{"formula": "TiVP", "sg": "P-62m", "xc": "GGA-PBEsol", "volume per atom [Å³ per atom]": 13}
{"formula": "SrSc2HfO6", "sg": "P-3m1", "xc": "GGA-PBEsol", "volume per atom [Å³ per atom]": 13}
{"formula": "BeZnGe2As4", "sg": "I-4", "xc": "PBEsol+D3(BJ)", "volume per atom [Å³ per atom]": 20}
{"formula": "33R-SiC", "case": "+1% biaxial strain in the (11-20) plane", "experiment": "unstrained SiC (P3m1): volume 10.33 Å³/atom (diffraction)", "xc": "r²SCAN", "volume per atom [Å³ per atom]": 11}
{"formula": "Zr2N", "sg": "Pnnm", "xc": "vdW-DF-cx", "volume per atom [Å³ per atom]": 16}
{"formula": "Ta2CoAl3", "sg": "R-3m", "case": "at 10 GPa", "xc": "r²SCAN", "volume per atom [Å³ per atom]": 14}
{"formula": "Ni2Ge", "sg": "P63/mmc", "case": "+2% biaxial strain in the (0001) plane", "xc": "MS-PBEl", "volume per atom [Å³ per atom]": 12}
{"formula": "BiGaF6", "sg": "R-3", "xc": "r2SCAN+D3(BJ)-ATM", "volume per atom [Å³ per atom]": 14}
{"formula": "CaFeC", "sg": "P4/nmm", "xc": "LDA", "volume per atom [Å³ per atom]": 15}
{"formula": "ordered FeSn0.5Ge0.5", "sg": "Immm", "xc": "GGA-PBEsol", "volume per atom [Å³ per atom]": 13}
{"formula": "SrMg2P2", "sg": "I4/mmm", "xc": "TM", "volume per atom [Å³ per atom]": 22}
{"formula": "NaAlAsH", "sg": "P6_3mc", "case": "+1% uniaxial strain along [11-20]", "xc": "WC", "volume per atom [Å³ per atom]": 19}
{"formula": "Pb2GeTe2F2", "sg": "P-4m2", "xc": "HSE06", "volume per atom [Å³ per atom]": 26}
{"formula": "ZnPbF6", "sg": "R-3", "case": "+3% uniaxial strain along [1-100]", "experiment": "unstrained ZnPbF6 (R-3): volume 13.86 Å³/atom (diffraction)", "xc": "AM05", "volume per atom [Å³ per atom]": 14}
{"formula": "Pb3GeTe8", "sg": "P422", "xc": "r²SCAN", "volume per atom [Å³ per atom]": 32}
{"formula": "hexagonal Mn3Ge", "sg": "P6_3/mmc", "xc": "r²SCAN", "volume per atom [Å³ per atom]": 14}
{"formula": "SrO", "sg": "P6_3/mmc", "case": "started as wurtzite", "experiment": "SrO (Fm-3m): volume 17.18 Å³/atom (diffraction)", "xc": "GGA-PBEsol", "volume per atom [Å³ per atom]": 20}
{"formula": "TiNi2", "sg": "Cmcm", "case": "+1% uniaxial strain along [010]", "xc": "r²SCAN", "volume per atom [Å³ per atom]": 12}
{"formula": "B2 CoFe", "experiment": "volume 11.66 Å³/atom (diffraction)", "xc": "r2SCAN+rVV10", "volume per atom [Å³ per atom]": 11}
{"formula": "Cu2HgSnSe3Te", "sg": "Cm", "case": "-1.5% biaxial strain in the (010) plane", "xc": "GGA-PBEsol", "volume per atom [Å³ per atom]": 25}
{"formula": "C", "sg": "Fd-3m", "experiment": "volume 5.67 Å³/atom (323 K, diffraction)", "xc": "LDA", "volume per atom [Å³ per atom]": 6}
{"formula": "Sc2HfWO", "sg": "P4/mmm", "xc": "AM05", "volume per atom [Å³ per atom]": 16}
{"formula": "Na2AcYS4", "sg": "P2/m", "case": "at 1.5 GPa", "xc": "PET-MAD-S 1.6 (machine-learned potential)", "volume per atom [Å³ per atom]": 24}
{"formula": "CaCd5P4", "sg": "P-3m1", "xc": "MS1", "volume per atom [Å³ per atom]": 22}